DFT results

formula  space group  system  lab value  method  remark  result
SiP  C2/m  +3% uniaxial strain along [010], other dimensions held  unstrained SiP (Cmc21): band gap = 1.71 eV  HSE06+D3(BJ)  -  calculated Eg^dir 1.140 eV; elastic strain energy 9.754 meV per atom; uniaxial stress (tension positive) 5.304 GPa
VS2  P63mc  -  -  rVV10  not the ground state; doubtful  electronic density of states near the Fermi level (within about 0.2 eV) 0.800 states/eV per atom
TiNb2V2N5  P3m1  -  -  DFT-PBEsol  without LO-TO splitting  highest Γ-point phonon frequency 656 cm^-1
CuZrP₂  #129  -  -  MACE-MPA-0 (machine-learned potential)  -  G_VRH 59.00 GPa; isotropic Young's modulus in the Voigt–Reuss–Hill (VRH) scheme 155.3 GPa; elastic constant C11 241.5 GPa; elastic constant C12 99.61 GPa; elastic constant C13 97.55 GPa; elastic constant C33 202.0 GPa
AlB2-type HfB₂  -  +1.5% uniaxial strain along [11-20]  unstrained HfB2 (P6/mmm): volume = 9.90 Å³/atom (diffraction)  PET-OMAD-S (machine-learned potential)  -  atomic volume 10 Å³/atom
ScZrRu₂  #139  -  -  r2SCAN+rVV10  -  calculated band gap 0.0 eV
Mn₃Co₄Pb  #139  -  -  DFT (r2SCAN)  -  ρ_calc 9.901 g cm⁻³; average nearest-neighbor distance 2.507 angstrom; lattice parameter a 4.121 angstrom; lattice constant c 12.00 angstrom; ⟨d⟩ from the Pb site to its 8 NNs 2.634 angstrom
CaCu2GaSi  I4mm  on the lattice of CaRh2GaSi  -  DFT (r2SCAN)  -  electron-phonon resistivity at 300 K 15 uOhm cm
MgTiPt₂  #123  -  -  DFT (r2SCAN)  -  ⟨ρλ⟩ (orientational average) 13.89 10⁻¹⁶ Ω m²; ρλ perpendicular to the c-axis 16.11 10⁻¹⁶ Ω m²; c-axis resistivity–mean free path product 10.89 10⁻¹⁶ Ω m²
HfCoCuAl  #25  on the lattice of TiCoCuAl  -  DFT-PBEsol  -  average nearest-neighbor distance 2.373 angstrom; ⟨d⟩ from the Hf site to its 12 NNs 2.672 angstrom
LaBrClI  #6  +2.25% shear strain between [100] and [010]  -  rMGGAC  -  calculated band gap 3.4 eV
InGaO3  R3c  +1.5% biaxial strain in the (0001) plane, other dimensions held  unstrained InGaO3 (β-Ga2O3 type, C2/m): band gap = 3.3 eV (approximate)  DFT-PBEsol  -  calculated Eg^dir 1.541 eV
Zn3V2O8  P-1  at 15 GPa  -  Hartree-Fock  -  atomic volume 11 Å³/atom
Ti₃Pt₃Pb₂Si  #156  -  -  DFT-PBEsol  doubtful  static relative permittivity 27
ZnAlBiTe  #160  on the lattice of ZnAlSbTe  -  DFT-PBEsol  -  calculated band gap 0.4 eV
C54 RuAl₂  -  -0.5% biaxial strain in the (100) plane  -  rev-vdW-DF2  -  atomic volume 14 Å³/atom